{"compound": "ordered Si0.125Ge0.875", "space_group": "Amm2, no. 38", "method": "PET-MAD-S 1.6 (machine-learned potential)", "remark": "without LO-TO splitting", "maximum zone-center phonon frequency (no LO-TO splitting) [cm⁻¹]": 378}
{"compound": "carbon", "system": "two-dimensional crystal", "method": "SCAN", "remark": "without LO-TO splitting", "maximum zone-center phonon frequency (no LO-TO splitting) [cm⁻¹]": 1591}
{"compound": "PtCu2Al", "space_group": "R-3m", "method": "EAM (force field)", "remark": "without LO-TO splitting", "maximum zone-center phonon frequency (no LO-TO splitting) [cm⁻¹]": 295}
{"compound": "Cs2AgInCl6 double perovskite", "space_group": "Fm-3m", "method": "DFT-PBEsol", "remark": "without LO-TO splitting", "maximum zone-center phonon frequency (no LO-TO splitting) [cm⁻¹]": 276, "measured": "highest zone-centre phonon 298 cm⁻¹ (powder, Raman spectroscopy)"}
{"compound": "AuCl3Cu2", "space_group": "P-3m1, no. 164", "method": "SevenNet-l3i5 (machine-learned potential)", "remark": "without LO-TO splitting", "maximum zone-center phonon frequency (no LO-TO splitting) [cm⁻¹]": 221}
{"compound": "La2AlFeO6", "space_group": "P4/mmm", "method": "PET-OMat-S (machine-learned potential)", "remark": "without LO-TO splitting", "maximum zone-center phonon frequency (no LO-TO splitting) [cm⁻¹]": 680}
{"compound": "C2TiV", "space_group": "Pmmm, no. 47", "method": "PET-MAD-S 1.6 (machine-learned potential)", "remark": "without LO-TO splitting", "maximum zone-center phonon frequency (no LO-TO splitting) [cm⁻¹]": 630}
{"compound": "rhombohedral Al4C3", "space_group": "R-3m", "system": "+4.5% biaxial strain in the (0001) plane", "method": "revPBE", "remark": "without LO-TO splitting", "maximum zone-center phonon frequency (no LO-TO splitting) [cm⁻¹]": 854, "measured": "unstrained Al4C3 (R-3m): highest zone-centre phonon 864.4 cm⁻¹ (powder, Raman)"}